We ran r2SCAN on KScO2 (P63/mmc) (at 10 GPa) and found that its compression modulus is 152 GPa.
We ran PBEsol on Ba2UNiO6 (Fm-3m, #225) and found that its density is 7.892 g/cm^3, its average nearest-neighbor distance is 2.225 Å, its a-axis lattice constant is 8.251 Å and its mean Ni-site bond distance (CN = 6) is 2.049 Å. When it is measured, a = 8.336 Å (experimental value quoted from Galasso).